Calculated properties

When cubic aluminum monophosphide (at a pressure of 6 GPa) is calculated with DFT (PBEsol), the average volume per atom is 19 Å³ per atom.

We ran AM05 on LiZn3 in Fm-3m and found that its average volume per atom is 13 Å³ per atom.

We ran MACE-MPA-0 (machine-learned potential) on Ni1 Ru1 Si4 in No. 166 (at a pressure of 9 GPa) and found that its average volume per atom is 14 Å³ per atom.

We ran PBE+U on Bi1 O9 Sr4 V2 in No. 8 and found that its average volume per atom is 14 Å³ per atom.

When Au2 I1 O3 in No. 166 (at a pressure of 12 GPa) is calculated with PET-OMAD-S (machine-learned potential), the average volume per atom is 15 Å³ per atom.

We ran DFT (PBEsol) on C1 Hf1 N1 Zr1 in No. 160 and found that its average volume per atom is 12 Å³ per atom.

We ran DFT (PBE) on ordered Hf₀.₅Zr₀.₅WP₂ in No. 25 and found that its average volume per atom is 16 Å³ per atom.

When K1 O4 W2 in No. 227 (at a pressure of 3 GPa) is calculated with DFT (PBEsol), the average volume per atom is 14 Å³ per atom.

We ran PET-OMat-S+D3(BJ) (machine-learned potential) on ordered GaSe₀.₅S₀.₅ in No. 187 (-1.5% isotropic strain within the (0001) plane) and found that its average volume per atom is 22 Å³ per atom.

We ran DFT-LDA on Ge3 Si2 Sn1 in No. 44 (ε_[010] = -3%, uniaxial) and found that its average volume per atom is 22 Å³ per atom.

We ran Tersoff (force field) on SiGe in P21/m (-1% biaxial strain in the (001) plane) and found that its average volume per atom is 21 Å³ per atom.

When ordered Hf₀.₅Zr₀.₅N in No. 59 (+2% isotropic strain within the (001) plane) is calculated with DFT (PBEsol), the average volume per atom is 12 Å³ per atom.

We ran DFT (PBEsol) on Al3 As2 Sb1 in No. 119 and found that its average volume per atom is 25 Å³ per atom.

In experiments on unstrained LiTaO3 (R3c), the volume is 10.57 Å³/atom (293 K, diffraction). We ran PW91 on paraelectric lithium metatantalate (ε_[1-100] = -1.5%, uniaxial) and found that its average volume per atom is 11 Å³ per atom.

In experiments on ScNi2 (Fd-3m), the volume is 13.84 Å³/atom (diffraction). When ScNi2 in Fd-3m is calculated with DFT (PBE), the average volume per atom is 14 Å³ per atom.

We ran DFT (PBEsol) on O3-NaCoO2 in R-3m (-3% uniaxial strain along [0001]) and found that its average volume per atom is 9 Å³ per atom.